Computed values

Ca1 O6 Pb1 Sn2 (P4/mmm); vdW-DF-C09; average electron effective mass: 0.22 m_e
NbOS (Pmn21); DFT-PBEsol; calculated density: 5.066 g cm⁻³; average nearest-neighbor distance ⟨dNN⟩: 2.081 Å; lattice parameter a: 3.091 Å; cell parameter along the b axis: 5.644 Å; length of lattice vector c: 5.296 Å; average of the 6 shortest interatomic distances from the Nb site: 2.263 Å
cubic double perovskite Ba₂BiSbO₆, +2.4% biaxial strain parallel to (001); DFT-r2SCAN; calculated density: 7.117 g cm⁻³; average nearest-neighbor distance ⟨dNN⟩: 2.242 Å; minimum distance from O to its nearest neighbors: 1.977 Å; longest O bond length in the first coordination shell: 2.028 Å; lattice strain Δd/d0 of the (001) planes: -1.196 %
CuPt-ordered Ga2PAs (R3m), +2% biaxial strain in the (0001) plane, other dimensions held; LDA (VWN); calculated lowest direct bandgap: 0.540 eV; vs experiment: GaP0.5As0.5 (alloy, F-43m): smallest direct gap = 2.04 eV (polycrystal, 1e+17 carriers per cm³, 300 K, electroreflectance)
As1 Se3 Tl3 (R3m); DFT-PBEsol; cell volume per atom: 28 A^3/atom; vs experiment: volume = 28.50 Å³/atom (diffraction)
Ga3 La2 Mn1 (P6₃/mmc); DFT-PBE; cell volume per atom: 22 A^3/atom
Ga1 N4 Sc2 Y1 (C2/m); MACE-MPA-0 (machine-learned potential); enthalpy of formation: -1.3 eV/atom
C3 Ge1 Pb4 (P4̄3m), -1.5% uniaxial strain parallel to [110]; DFT-PBE; calculated VBM–CBM gap: 0.0 eV
ScGaN2 (R-3m), +1% biaxial strain in the (10-10) plane; DFT-PBE; E(ε) − E(0): 2.094 meV/atom; mean biaxial stress (tension positive): 3.162 GPa
Ge1 Si1 (P3m1), +0.75% [11̄00]/[0001] shear strain; rSCAN (remark: doubtful); average electron effective mass: 0.24 m_e
Ag1 Cu1 In1 Sn1 (Pmn2₁); DFT-r2SCAN; cell volume per atom: 20 A^3/atom
Cs1 O2 Y1 (P4mm); DFT (LDA); calculated density: 5.241 g cm⁻³; average nearest-neighbor distance ⟨dNN⟩: 2.319 Å; lattice parameter a: 4.220 Å; length of lattice vector c: 4.516 Å; average of the 4 shortest interatomic distances from the Y site: 2.168 Å
S2 Sn1 Sr1 (Pmm2); MACE-MPA-0 (machine-learned potential) (remark: without LO-TO splitting); highest Γ-point phonon frequency: 203 cm-1
Hf1 Mo1 N2 (Imm2), -0.5% uniaxial strain parallel to [100]; PET-OMat-S (machine-learned potential); E(ε) − E(0): 0.303 meV/atom; tension-positive uniaxial stress: -1.718 GPa
As5 Ga6 P1 (P3m1); DFT (LDA); cell volume per atom: 22 A^3/atom
Li8HfO6 (R-3), at 2.5 GPa; DFT-r2SCAN; cell volume per atom: 9 A^3/atom
Ni1 Te1 (P6₃/mmc), in the unit cell of PdTe; DFT-PBEsol; density of states within about 0.2 eV of the Fermi energy: 0.741 states/eV per atom; ⟨vF⟩: 4.338 10⁵ m/s; largest atomic spin magnetic moment: 0.000 μ_B; Drude plasma energy ħω_p averaged over directions: 5.423 eV; in-plane Drude plasma frequency: 4.991 eV; ωp ∥ c: 6.198 eV
In1 N2 Sc1 (P3m1); PW91 (remark: doubtful: it includes the strain energy of another functional's geometry); enthalpy of formation: -0.8 eV/atom
Mo1 O2 (Fm3̄m); WC; largest atomic spin magnetic moment: 1.514 μ_B
Ag2 I1 Pb1 Sb1 (P3m1), in the unit cell of Ag₂PbAsI; rev-vdW-DF2; lowest Γ-point phonon frequency excluding acoustic modes (imaginary reported as negative): 40.06 cm-1
sphene (CaTiSiO₅) (C2/c), +1.5% biaxial strain parallel to (100); DFT-PBEsol; longest O bond length in the first coordination shell: 1.889 Å; lattice strain Δd/d0 of the (100) planes: -0.578 %
I2 Sn1, ultrathin sheet; PBE+D2; IP: 5.8 eV
Pd2CoNi (P-6m2); SevenNet-0 (machine-learned potential); isotropic shear modulus μ (Hill approximation): 48.33 GPa; polycrystalline Young's modulus (Hill): 131.4 GPa; elastic stiffness coefficient c11: 213.4 GPa; elastic stiffness coefficient c12: 126.1 GPa; elastic stiffness coefficient c13: 112.1 GPa; elastic stiffness coefficient c33: 287.8 GPa
rock-salt CrN; CHGNet 0.3.0 (machine-learned potential) (remark: not the ground state); compression modulus: 163 GPa; vs experiment: bulk modulus = 257 GPa (powder, 300 K, synchrotron X-ray diffraction in a large-volume press)